Simulation summary

BiSb3Te6 [Pm]; r2SCAN (remark: doubtful: it includes the strain energy of another functional's geometry); formation enthalpy -0.15 eV atom⁻¹
SeTeV [P-6m2], neutral tellurium on the selenium site (Te_Se), 24-atom cell; PBE+D3(BJ); average nearest-neighbor outward relaxation at the defect site 0.069 Å; max. displacement of host atoms 0.069 Å
CdHgS2 [P3m1], (11-20) surface, 8.4 Å film; PBE; average nearest-neighbor distance 2.512 Å; slab thickness d between the centres of the outermost atoms 6.691 Å; shortest interatomic distance 2.478 Å
anti-CdI2-type CTa2 (11-20), 7.7 Å film; PBE; work function Φ 3.65 eV
GaIn2N5Sc2 [R3m], oxygen atom occupying a nitrogen lattice site (O_N) (next to 3 In and 3 Sc), 1 in 20; MACE-MPA-0 (machine-learned potential); substitution energy E_sub -3.00 eV
MoSSe3Ta [P3m1], neutral molybdenum vacancy (V_Mo), 24-atom cell, from the pure elements; rev-vdW-DF2 (remark: doubtful: it includes the strain energy of another functional's geometry); E_form 5.39 eV
stishovite (O2Si), (001)-oriented surface, 5.4 Å film; PBE (remark: doubtful); slab thickness d between the centres of the outermost atoms 6.154 Å
Ge2InNbO8 [I-4m2]; LDA; effective mass of electrons 1.27 mₑ
InO3Sc (0001) [R-3], 4.7 Å film; r²SCAN+rVV10; specific surface energy 1.62 J/m2
ordered AlP0.4As0.6 (010) [Cm], 4.0 Å film; PBE; calculated band gap 2.06 eV
TaNb3Sb4 [Pmm2], neutral Sb-on-Ta antisite, 32-atom cell, from the pure elements; r2SCAN; E_form 2.72 eV
cuprite (Cu2O), (111)-oriented surface, 4.9 Å film; HSE03; electron affinity (EA) 4.07 eV [experiment: Cu2O (Pn-3m): electron affinity 3.1 eV (approximate value)]
Al2As4Ga3Sb [Cm], lead atom occupying a gallium lattice site (Pb_Ga) (site 1 of 3), 1 in 9; PBE; calculated energy separation between the highest filled and lowest empty states 0.000 eV
S2W [P6_3/mmc], freestanding sheet, 4 layers; PBE+D3(BJ); calculated band gap 1.06 eV [experiment: S2W (monolayer, P63/mmc): optical gap 1.96 eV (monolayer, 300 K, photoluminescence)]
ilmenite NaO3Sb (11-20) [R-3], 10.7 Å film; rSCAN; calculated band gap 2.66 eV [experiment: bulk NaO3Sb (ilmenite, R-3): band gap 3.6 eV]
CN3Ta2W2 (100) [Imm2], 7.3 Å film; PBEsol; work function Φ 4.65 eV
CuNi3, thin film exposing the (111) face, about 8 Å thick, with Co for the outermost Cu; PBEsol; average nearest-neighbor distance 2.413 Å; geometric thickness (center to center of the outermost atoms) 5.985 Å; distance from a substituted site to the nearest host atom in the film 2.385 Å
AuCo [P4/mmm]; PBE; average DOS within approximately ±0.4 eV of the Fermi level 1.226 states/eV per atom; near-EF spin polarization -76.26 %; largest local magnetic moment (spin contribution) 1.716 μB
NZr [P6_3/mmc]; PET-OMAD-S (machine-learned potential); atomic volume 11.7 Å³/atom [experiment: NZr (Fm-3m): volume 11.99 Å³/atom (diffraction)]
ordered Mg0.5Zn0.5Te (11-20) [P3m1], 8.8 Å film; HSE06@PBE; calculated direct band gap 3.020 eV
In3Cu5O4 [P2], (100) surface, 9.0 Å film; PBE; specific surface energy 0.30 J/m2
4H-CSi [P6_3mc]; HSE06; calculated band gap 3.19 eV [experiment: band gap 3.3 eV (4H, approximate)]
ordered In0.75Al0.25N [P3m1], carbon atom occupying a nitrogen lattice site (C_N) (site 3 of 4), 25% C; HSE06 (remark: doubtful); net spin magnetization integrated over the cell 0.120 μB; largest local magnetic moment (spin contribution) 0.065 μB
α-GeSe [Pnma], freestanding sheet, 1 layer; LDA; calculated direct band gap 1.028 eV [experiment: GeSe (Pnma): smallest direct gap 1.52 eV (nanostructure, 4 layers, diffuse reflectance)]
AsIn3PSb [Cm]; r2SCAN; atomic volume 29.6 Å³/atom
MoSi2C3 [P3m1], neutral Si vacancy (site 2 of 2), 24-atom cell; PBEsol; average DOS within approximately ±0.4 eV of the Fermi level 0.312 states/eV per atom
B2 LiMg; r2SCAN; atomic volume 20.1 Å³/atom
CsI6RbSn [F-43m], neutral rubidium on the cesium site (Rb_Cs), 36-atom cell; PBEsol; average nearest-neighbor outward relaxation at the defect site -0.020 Å; max. displacement of host atoms 0.020 Å
AlAs2B2P [P3m1], neutral aluminum vacancy (V_Al) (site 2 of 2), 48-atom cell, from the pure elements; PBE (remark: doubtful: it includes the strain energy of another functional's geometry); E_form -0.89 eV
SeSn3Te2 (010) [C2/m], 13.1 Å film; MACE-MPA-0 (machine-learned potential); specific surface energy 0.20 J/m2
NbPSe (100) [Immm], 3.4 Å film; PBEsol; average nearest-neighbor distance 2.411 Å; slab thickness d between the centres of the outermost atoms 2.986 Å; shortest interatomic distance 2.286 Å
AuNiSn (001) [I4/mmm], 18.8 Å film; r2SCAN; average DOS within approximately ±0.2 eV of the Fermi level 0.679 states/eV per atom